Simulation summary

We ran SG4 on Fr₂HfH₆ (space group P3̄m1) and found that its volume per atom is 19.3 Å³/atom.
We ran DFT-r2SCAN on MgHfPtZn (space group P42/mmc) (+3.6% biaxial strain in the (001) plane) and found that its volume per atom is 17.3 Å³/atom.
We ran rev-vdW-DF2 on SbAlCl6 (space group C2/m) (-0.5% biaxial strain in the (010) plane) and found that its volume per atom is 29.1 Å³/atom.
When MnFeGe₂ (space group P4/mmm) is calculated with DFT-PBEsol, the volume per atom is 11.9 Å³/atom.
We ran PET-MAD-S 1.6 (machine-learned potential) on MgCdSc₃Ag (space group I4/mmm) (under biaxial strain of +2% in the (110) plane) and found that its volume per atom is 21.7 Å³/atom.
When CaAl2 (space group R-3m) is calculated with DFT (LDA) (remark: doubtful: it relaxed to a cell whose proportions differ from the given one's by over 8%), the volume per atom is 22.3 Å³/atom. Experiment gives CaAl2 (Fd-3m) a volume of 21.49 Å³/atom (diffraction).
When Li₃MoO₃Cl₃ (space group R3) is calculated with PET-OMAD-S (machine-learned potential), the volume per atom is 14.6 Å³/atom.
When MgPbSnS₃ (space group P3m1) is calculated with BEEF-vdW, the volume per atom is 23.8 Å³/atom.
When HfMn₂Ni₉ (space group P4/mmm) (+1.5% [100] uniaxial strain) is calculated with DFT-r2SCAN, the volume per atom is 11.7 Å³/atom.
When CoAgAl2 (space group Fm-3m) (at 10 GPa) is calculated with DFT-r2SCAN, the volume per atom is 12.8 Å³/atom.
When CaCrCoC₂ (space group I4̄m2) is calculated with PET-OMat-S (machine-learned potential), the volume per atom is 12.5 Å³/atom.
When La2Sc2In2O (space group I4/mmm) is calculated with SevenNet-l3i5 (machine-learned potential), the volume per atom is 24.9 Å³/atom.
We ran r²SCAN+rVV10 on Ti₃C₂Si MAX phase and found that its volume per atom is 11.9 Å³/atom. Experimentally, it has a volume of 11.96 Å³/atom (diffraction).
When Y₄N₂STeSe (space group P1̄) (P1̄ ordering, 80% unlike pairs) is calculated with SevenNet-l3i5+D3(BJ) (machine-learned potential), the volume per atom is 21.9 Å³/atom.
We ran PET-OMAD-S+D3(BJ) (machine-learned potential) on Na₅HF₄ (space group C2/m) (under biaxial strain of +1% in the (010) plane) and found that its volume per atom is 12.3 Å³/atom.
We ran PET-OMat-S (machine-learned potential) on CrCo₃S₄ (space group P4̄3m) (under biaxial strain of -1% in the (001) plane) and found that its volume per atom is 16.7 Å³/atom.